TiPdPtGa (space group F4̄3m) (constrained to the TiPdNiGa lattice) was studied in DFT-PBEsol, where its density of electronic states g(E) within roughly 0.2 eV on either side of the Fermi level equals 0.731 states/eV per atom and its Fermi velocity averaged over the Fermi surface equals 3.213 10⁵ m/s. Within DFT-PBEsol, Hf5Cr (space group P4/mmm) is found to have a magnetic moment per atom of 0.19 μB per atom. Within AM05, CaMgSe₂ (space group R3̄m) is found to have a hole conductivity effective mass (directional harmonic mean) of 0.383 m_e. MnCu2Al (space group Fm-3m) (on the lattice of MnNi2Al) was studied in DFT-r2SCAN, where its density of electronic states g(E) within roughly 0.2 eV on either side of the Fermi level equals 0.287 states/eV per atom, its Fermi velocity averaged over the Fermi surface equals 8.610 10⁵ m/s, its DOS spin polarization near EF equals -2.62 % and its maximum spin magnetic moment on a single atom equals 3.689 μB. Measurements on unstrained MnCu2Al (Fm-3m) find an ordered moment of 3.7 μB (for Mn, 77 K, neutron diffraction). Within PET-OMat-S (machine-learned potential), CrAg₅ (space group Cmmm) is found to have an incompressibility of 79 GPa. Within DD-r²SCANH, MgV2O6 (space group C2/m) (at 8 GPa) is found to have a calculated minimum direct band gap of 4.237 eV. NbOsAs (space group F4̄3m) (constrained to the NbOsSb lattice) was studied in DFT-HSE06, where its calculated energy band gap equals 0.69 eV. Within MACE-MPA-0 (machine-learned potential), W₃S₈O (space group Cmmm) (under an applied pressure of 2 GPa) (remark: without LO-TO splitting) is found to have a highest Γ-point phonon frequency of 452 cm^-1. Within DFT-r2SCAN, orthorhombic BeSiN2 (space group Pna21) (at 2.5 GPa) is found to have a static dielectric constant of 8.3. SrPd₂Ge₂ (space group I4/mmm) was studied in r²SCAN+SOC, where its density of electronic states g(E) within roughly 0.2 eV on either side of the Fermi level equals 0.522 states/eV per atom. ordered NbGe₀.₂₅Sn₀.₇₅ (space group P4̄3m) was studied in DFT-HSE06, where its density of electronic states g(E) within roughly 0.2 eV on either side of the Fermi level equals 0.744 states/eV per atom. Within mBEEF, WCuAl (space group P3₁12) is found to have an atomic volume of 13.9 Å3/atom. Within DFT-HSE06, Nb2Al (space group I4/mmm) (remark: without LO-TO splitting) is found to have a highest Γ-point phonon frequency of 305 cm^-1. Zr₂Pd₃Ag (space group P4mm) was studied in rev-vdW-DF2 (remark: doubtful: it includes the strain energy of another functional's geometry), where its formation energy per atom equals -0.67 eV per atom. Within DFT-r2SCAN, LaRhAs (space group I4₁md) (-1.5% isotropic strain within the (001) plane) is found to have a perpendicular strain ε⊥ along the (001) normal of 1.774 %. Within DFT-PBEsol, Hf₂GeN (space group P6₃/mmc) (+2.4% isotropic strain within the (0001) plane) is found to have an atomic volume of 15.2 Å3/atom. Within r²SCAN+rVV10, NiAlGa (space group Amm2) (constrained to the NiZnGa lattice) is found to have a density of electronic states g(E) within roughly 0.2 eV on either side of the Fermi level of 0.349 states/eV per atom. Within r²SCAN+rVV10, TaPtS₃Se (space group P3m1) is found to have an atomic volume of 20.1 Å3/atom. Ga₄PAs₂Sb (space group I4̄) was studied in DFT-HSE06, where its atomic volume equals 23.6 Å3/atom. CaSnO₃ (space group R3̄) was studied in DFT-r2SCAN (remark: without LO-TO splitting), where its highest Γ-point phonon frequency equals 624 cm^-1. Li₂NaInCl₆ (space group R3) (-2.4% (101̄0) biaxial strain, out-of-plane dimension fixed) was studied in GW (G0W0@HSE06), where its calculated minimum direct band gap equals 6.881 eV. Within MACE-MPA-0 (machine-learned potential), Ba3SiSe3SO (space group Cm) is found to have an atomic volume of 30.5 Å3/atom. Within DFT-HSE06, CdO (space group Fm-3m) (+1.6% biaxial strain in the (001) plane, other dimensions held) (remark: doubtful) is found to have a calculated energy band gap of 0.77 eV. In experiments on unstrained CdO (Fm-3m), the optical gap is 2.2 eV. Within DFT-PBEsol, InMnP (space group P4/nmm) is found to have a formation energy per atom of -0.20 eV per atom. 1T-TiTe₂ was studied in SCAN+rVV10, where its atomic volume equals 27.2 Å3/atom. As measured, TiTe2 (P-3m1) has a volume of 26.76 Å³/atom (diffraction). CaNi4O8 (space group R-3m) (-1.5% uniaxial strain along [0001], other dimensions held) was studied in DFT-PBEsol (remark: without LO-TO splitting), where its highest Γ-point phonon frequency equals 608 cm^-1. Within r²SCAN+SOC, TaTi3C2Si2 (space group Pmm2) is found to have a formation energy per atom of -0.34 eV per atom. Within DFT-r2SCAN, chalcopyrite CuInTe₂ (-1% isotropic strain within the (110) plane) (remark: without LO-TO splitting) is found to have a highest Γ-point phonon frequency of 174 cm^-1. Within MACE-MPA-0 (machine-learned potential), NiB₄ (space group R3̄m) (+2% isotropic strain within the (0001) plane) is found to have a lowest q = 0 optical phonon frequency ν_opt (minus sign if imaginary) of 195.9 cm^-1. NbP₂ (space group C2/m) was studied in DFT-r2SCAN (remark: without LO-TO splitting), where its highest Γ-point phonon frequency equals 439 cm^-1. zinc-blende MgTe (uniaxial [110] strain of +2%, laterally clamped) was studied in DFT-PBEsol, where its elastic strain energy equals 2.210 meV atom⁻¹ and its uniaxial tensile stress (negative in compression) equals 1.072 GPa. Within DFT-r2SCAN, Y2In3Ga3Sb8 (space group P3m1) is found to have an atomic volume of 34.3 Å3/atom.